1. tetragonal LiCrTe2 (#141): DFT-r2SCAN net spin moment 0.77 Bohr magnetons per atom
2. K2Pb2S3 (C2/c): r²SCAN+rVV10 volume per atom 31.4 A^3/atom
3. trigonal Ba2SrAg3P3 (#156): HSEsol net spin moment 0.00 Bohr magnetons per atom
4. monoclinic K3Sc2Sb3 (#12): DFT-HSE06 calculated band gap Eg 1.23 eV
5. orthorhombic Ra2TiTcO6 (#38): r²SCAN+U maximum local magnetic moment 1.54 μB, saturation magnetic polarisation Js 0.00 T, ferromagnetic stabilization energy relative to the lowest competing magnetic order -347 meV per magnetic atom
6. monoclinic K2B2S3O13 (#5): DFT-r2SCAN volume per atom 13.5 A^3/atom
7. clinohedrite (CaZnSiO4·H2O): DFT-r2SCAN net spin moment 0.00 Bohr magnetons per atom
8. LiCu2AuF8 (P-1): DFT-r2SCAN ΔE vs. competing phases 20 meV atom⁻¹
9. C15 YRh2: DFT-r2SCAN volume per atom 17.6 A^3/atom; vs measured: volume 17.29 Å³/atom (diffraction)
10. hexagonal Ba3CoO3I2 (#187): r²SCAN+U E_f -2.31 eV per atom
11. cubic titanium hydride: DFT-r2SCAN calculated band gap Eg 0.00 eV; vs measured: band gap 0 eV (metallic, no gap)
12. hexagonal SrIn2P2 (#194): r²SCAN+rVV10 E_f -0.78 eV per atom
13. tetragonal VCrNiAl7 (#139), no spin: DFT-r2SCAN calculated density 4.24 g/cm³, cohesion energy 4.07 eV per atom, density of states at the Fermi energy 0.334 per eV per atom
14. cubic Cs2SF6 (#225): DFT-r2SCAN volume per atom 20.3 A^3/atom
15. tetragonal Li2YScO4 (#91): DFT-HSE06 calculated lowest direct bandgap 6.04 eV
16. rhombohedral La2Sc2Pd9Al6 (#166): DFT-PBE calculated density 7.35 g/cm³, cohesion energy 4.55 eV per atom, density of states at the Fermi energy 0.50 per eV per atom